| Formula | Symmetry | Case | Theory | Remark | Volume [A^3/atom] | expt. |
|---|---|---|---|---|---|---|
| Cu2ScInO2Te2 | #99 | - | PBEsol | - | 17.3 | - |
| Co2CdP2 | #139 | under biaxial strain of -0.75% in the (100) plane | PBEsol | - | 12.9 | - |
| Al2GaN3 | #71 | ε_[010] = -1.6%, uniaxial | PET-MAD-S 1.6 (machine-learned potential) | - | 8.6 | - |
| stannite-type SnCdCu2Te4 | - | - | PET-OMAD-S (machine-learned potential) | - | 29.6 | - |
| Au2MgSc | #123 | - | LDA | - | 17.6 | - |
| CdHgBeO3 | #44 | - | PBEsol | - | 12.5 | - |
| Ti3WAu2 | P4/mmm | - | MACE-MPA-0 (machine-learned potential) | - | 17.0 | - |
| AuInTe2 | P1 | +0.8% biaxial strain in the (001) plane | HSE06 | - | 33.7 | - |
| Zn3Hg2Cd3S8 | #156 | under biaxial strain of -3% in the (0001) plane | PET-MAD-S 1.6+D3(BJ) (machine-learned potential) | - | 22.1 | - |
| L12 SnPd3 | #221 | under biaxial strain of +3.6% in the (001) plane | PET-OMat-S (machine-learned potential) | - | 16.9 | unstrained SnPd3 (Pm-3m): volume = 15.71 Å³/atom (diffraction) |
| In4PBi2Sb | P-4m2 | - | r²SCAN | - | 34.2 | - |
| WPd3 | P63/mmc | - | r²SCAN | - | 14.9 | - |
| A15 V3Si | #223 | ε_[110] = -1%, uniaxial | MS-PBEl | - | 12.9 | unstrained V3Si (Pm-3n): volume = 13.30 Å³/atom (diffraction) |
| Au2Rb2Cs2HCl | #10 | - | PBEsol | - | 38.2 | - |
| M-TaYO4 | #15 | under an applied pressure of 4.5 GPa | r2SCAN+SOC | - | 11.9 | TaYO4 (P2/c) at ambient pressure: volume = 12.25 Å³/atom (diffraction) |
| CoV6Se2 | #189 | - | PBEsol | - | 13.2 | - |
| CaSr2BaSe4 | #10 | ε_[100] = -1%, uniaxial | HSE06 | - | 31.0 | - |
| LiO | P42/mnm | -2% biaxial strain in the (001) plane | PBEsol+D3(BJ) | doubtful: it relaxed to a cell whose proportions differ from the given one's by over 8% | 9.0 | unstrained LiO (P63/mmc): volume = 8.37 Å³/atom (diffraction) |
| ZnPd6Hf | #123 | - | PBEsol | - | 14.9 | - |
| TlRhTiMg | #216 | - | LDA | - | 16.4 | - |
| SnAu2Cu3 | #12 | under biaxial strain of -2% in the (010) plane | LDA | doubtful: it relaxed to a cell whose proportions differ from the given one's by over 8% | 14.8 | - |
| CsCl-type RuSi | Pm-3m | - | PET-OMat-S (machine-learned potential) | - | 12.7 | - |
| Au2Cu2In | C2/m | - | r²SCAN | - | 15.9 | - |
| AlRuW | #151 | - | HSE06 | - | 14.4 | - |